First-principles data

With PET-OMAD-S (machine-learned potential), we obtain for MoP$_{3}$TaV in P$\bar{6}$ a second-order elastic constant C$_{44}$ of 190.8 GPa, a Poisson's ratio (Hill) of 0.245, an aggregate compressional wave velocity V$_{P}$ of 6.603 km s⁻¹, a transverse wave speed c$_{T}$ in a polycrystalline solid of 3.839 km s⁻¹ and a θ$_{D}$^el of 524.5 K.

With PBEsol, we obtain for rock-salt BaSe in Fm$\bar{3}$m (-1.5% (001) biaxial strain) a crystallographic density D$_{x}$ of 5.230 g/cc, an average nearest-neighbor distance ⟨d$_{NN}$⟩ of 3.229 angstrom, a minimum distance from Se to its nearest neighbors of 3.229 angstrom, a maximum first-shell bond length around selenium of 3.292 angstrom and an ε$_{zz}$ (z normal to the (001) plane) of 0.421 %. In the lab, unstrained BaSe (cubic, Fm-3m) shows a density of 5.02 g/cm³ (298 K).

With rSCAN, we obtain for perovskite KO$_{3}$Ta (remark: doubtful) a hole effective mass (harmonic mean over directions) of 1.503 m_0.

Calculations on AlB2-type ZrB2 in P6/mmm with r²SCAN yield an e-ph resistivity at 300 K (I ∥ ab) of 4.826 μΩ-cm, a c-axis ρ$_{e}$-ph at 300 K of 5.899 μΩ-cm, an EPC constant λ of 0.126 and a mean free path l$_{e}$ of conduction electrons at 300 K of 47.42 nm. Experiment gives ZrB2 (P6/mmm) a resistivity of 10 μΩ cm (AlB2-type hexagonal, ceramic, 300 K, four-probe ac resistivity) and a resistivity of 9.2 μΩ cm (hexagonal).

Calculations on CdTi in P4/nmm (+2% (001) biaxial strain) with r²SCAN yield a basal-plane ρλ of 14.83 10⁻¹⁶ Ω m², a ρλ product along [001] of 18.59 10⁻¹⁶ Ω m² and an average in-plane normal stress (+ tensile, − compressive) of 2.917 GPa.

Calculations on Cs$_{2}$HgO$_{2}$ in I4/mmm with PBE0@PBE yield a computed band-gap energy of 4.4 eV.

Calculations on wurtzite AlN (+2% biaxial (0001) strain at constant perpendicular cell length) with PBEsol+D3 yield an effective mass of electrons of 0.29 m_0.

Calculations on cubic spinel Ga$_{2}$O$_{4}$Zn with PET-OMat-S (machine-learned potential) yield a directionally averaged lattice thermal conductivity κ$_{L}$ at 300 K of 18.19 W/m-K and an orientation-averaged phonon thermal conductivity at 300 K for isotopically pure material of 18.46 W/m-K. As measured, it has a thermal conductivity of 22.1 W/(m K) (single crystal, 295 K, laser flash diffusivity).

Calculations on half-Heusler TaCoSn in F-43m with PBEsol yield an effective mass of electrons of 1.20 m_0.

With PBEsol, we obtain for N$_{2}$SiZn in P3m1 a lowest zone-center optical phonon frequency (negative if imaginary) of 162.1 cm⁻¹.

Calculations on B$_{3}$N$_{2}$P in I$\bar{4}$m2 with AM05 (remark: without LO-TO splitting) yield a highest Γ-point phonon frequency of 1038 cm⁻¹.

With r²SCAN, we obtain for Al$_{4}$Sr in I4/mmm (keeping the SrGa$_{4}$ lattice) (remark: without LO-TO splitting) a highest Γ-point phonon frequency of 418 cm⁻¹.

Calculations on NaCl-type BrNa with rSCAN yield a volume per atom of 26 Å3/atom. As measured, it has a volume of 26.64 Å³/atom (diffraction).

With PBE, we obtain for CuPt in P4/mmm a computed band-gap energy of 0.0 eV.

Calculations on 2H delafossite AgAlO$_{2}$ with LDA yield an effective mass of electrons of 0.51 m_0.

With LDA, we obtain for 3C-CSi a volume per atom of 10 Å3/atom. Experiment gives it a volume of 10.35 Å³/atom (diffraction).

Calculations on AsB$_{3}$N$_{2}$ in I$\bar{4}$m2 (+1.6% (001) biaxial strain) with PBEsol yield a compression modulus of 233 GPa.

With PBE, we obtain for AlNbPtRu in P4mm a near-Fermi-level density of states (DOS, window half-width ≈ 0.2 eV) of 0.716 states/eV per atom and a mean Fermi speed of 3.911 10⁵ m/s.

Calculations on C$_{4}$Nb$_{2}$TaTi in P4/mmm with MACE-MPA-0 (machine-learned potential) yield a compression modulus of 326 GPa.

With PBE, we obtain for MAX-phase CGeTi$_{2}$ a volume per atom of 13 Å3/atom.

Calculations on AuGeLa in P6$_{3}$mc (P = 1.5 GPa) with r²SCAN (remark: doubtful) yield a near-Fermi-level density of states (DOS, window half-width ≈ 0.2 eV) of 0.178 states/eV per atom.

With SevenNet-l3i5 (machine-learned potential), we obtain for rock-salt MgO (sheared by +3% between the [001] and [110] axes) a strain energy E$_{s}$ of 3.136 meV atom⁻¹ and a shearing stress of 3.492 GPa.

Calculations on Al$_{3}$CuPt in P3m1 (keeping the NiCuAl$_{3}$ lattice) with r²SCAN yield a near-Fermi-level density of states (DOS, window half-width ≈ 0.2 eV) of 0.180 states/eV per atom, an intraband plasma frequency ω$_{p}$ (isotropic average) of 5.600 eV, an intraband plasma frequency ω$_{p}$ (E ∥ ab) of 5.867 eV, a c-axis unscreened plasma energy of 5.023 eV, a ρ$_{0λ}$ averaged over transport directions of 15.68 10⁻¹⁶ Ω m² and a basal-plane ρλ of 14.42 10⁻¹⁶ Ω m².

Calculations on GaIn$_{2}$N$_{4}$Sc in I$\bar{4}$m2 with PBEsol yield a volume per atom of 12 Å3/atom.